| crystal | symmetry | case | method | remark | result | lab value |
|---|---|---|---|---|---|---|
| AuBr | P42/ncm | - | PBE+D3(BJ) | - | volume 27.3 A^3/atom | volume = 28.02 Å³/atom (diffraction) |
| Ga3AsSb2 | P3m1 | (11-20)-oriented surface, 4.2 Å film | PBE | doubtful: it includes the strain energy of another functional's geometry | E_surf 0.37 J/m^2 | - |
| Ti2Ga | P63/mmc | (10-10)-oriented surface, 7.7 Å film | PBEsol | - | E_surf 2.35 J/m^2 | - |
| Ge5HfN8 | Pm | S dopant on a N site (S_N) (site 1 of 8), 1 in 16 | PBE | - | calculated widest gap in the density of states around EF 0.863 eV; calculated HOMO-LUMO gap 0.000 eV | - |